[diffusion Monte Carlo on cohesion (with LDA's fixed nodes)] As2Be4S in P-4m2: atomisation energy per atom calculated with diffusion QMC = 3.61 eV/atom
[r2SCAN+rVV10] S5Sb2Si in P21/c: ρ_calc = 3.38 g/cm3, E_hull (compound itself excluded from the hull) = 57 meV per atom, E_coh = 3.65 eV/atom
[r²SCAN] MgO6RuY2 in P21/c: enthalpy of formation = -2.9 eV/atom
[HSE] Pb3Yb2SnTe6 in P3m1: calculated energy band gap = 1.2 eV
[r²SCAN] AgO5SmU in R-3m: enthalpy of formation = -2.8 eV/atom
[r²SCAN] CaO9Ti4 in P4/n: bulk modulus = 41 GPa
[r²SCAN] FeN in P42/mnm: energy of the lowest non-altermagnetic order relative to the lowest altermagnetic order = -113.8 meV per magnetic atom
[r2SCAN+U] AgF5V in C2/c: cell volume per atom = 15 Å³ per atom
[r²SCAN] C2GaMo3 in P63/mmc: calculated energy band gap = 0.0 eV
[HSE] Ni2O7V2 in C2/c: magnetization M = 0.0 μB/atom
[r2SCAN+rVV10] MnPRb in P4/nmm: largest local moment = 3.91 μB, μ0M = 0.00 T, energetic preference for ferromagnetism over the lowest-lying alternative ordering = -440 meV per magnetic atom [measured: ordered moment = 3.87 μB (powder, for Mn, 12.5 K, neutron diffraction)]
[r2SCAN+rVV10] FeNaSe2 in C2/c: calculated energy band gap = 0.9 eV
[r2SCANh] baddeleyite-type NOTa: calculated min. direct gap = 3.30 eV, calculated band gap with SOC = 3.06 eV, ρ_calc = 11.02 g/cm3, E_hull (compound itself excluded from the hull) = -55 meV per atom [measured: smallest direct gap = 2.67 eV (powder, optical), band gap = 2.5 eV]
[r²SCAN] Au2O6Ru in I4/mmm: calculated min. direct gap = 0.48 eV
[HSEsol] elpasolite-type AgCs2F6In: calculated energy band gap = 4.0 eV
[r2SCAN+rVV10] Bi2FeTe5 in I4/mmm: magnetization M = 0.0 μB/atom
[r²SCAN] BiNbO4 in Cc: G = 22 GPa, Young's modulus (Y) = 56 GPa
[derived from DFT (r2SCAN)] GeK10MgS20Sc8 in P2: starting DFT (r2SCAN) gap for G0W0 = 1.17 eV
[HSE] TmAl3C3 in P63/mmc (remark: 4f levels left out): calculated min. direct gap = 1.92 eV
[r²SCAN] Ge in I-42d: bulk modulus = 73 GPa [measured: Ge (phase not stated): bulk modulus = 75.4 GPa (273 K, cubic, from single-crystal elastic constants)]
[r²SCAN] ThFe2B2 in Fddd: bulk modulus = 176 GPa
[r2SCAN+rVV10] AuHg2Rh3Y2 in Cmmm: G = 55 GPa, Young's modulus (Y) = 147 GPa
[r2SCAN+U] LiNbO3-type NiO3Pb: G = 69 GPa, Young's modulus (Y) = 180 GPa
[HSE] Cu3NiO5 in P-1: cell volume per atom = 10 Å³ per atom
[r²SCAN] CoIn2Ir3Ni in P-1 (remark: the magnetic order is undecided): largest local moment = 2.14 μB, μ0M = 0.00 T, magnitude of the spin polarization at the Fermi level = 0.00 %, energetic preference for ferromagnetism over the lowest-lying alternative ordering = -1 meV per magnetic atom
[r²SCAN] Cr3Ga5Sr in P4/nmm: enthalpy of formation = -0.2 eV/atom
[r²SCAN] As2CrSnSr in R3m: cell volume per atom = 26 Å³ per atom
[r²SCAN] MnFeHfN3 in Cmc21: cell volume per atom = 12 Å³ per atom
[r2SCAN+U] O6Ru2Ti in P42/mnm: ρ_calc = 6.00 g/cm3, E_hull (compound itself excluded from the hull) = 26 meV per atom
[r2SCAN+rVV10] Hf4S5 in P63/mmc: enthalpy of formation = -1.7 eV/atom
[r²SCAN] Be3Fe in Pm-3m: G = 114 GPa, Young's modulus (Y) = 275 GPa
[r²SCAN] CTiV2 in P4/nmm: G = 88 GPa, Young's modulus (Y) = 227 GPa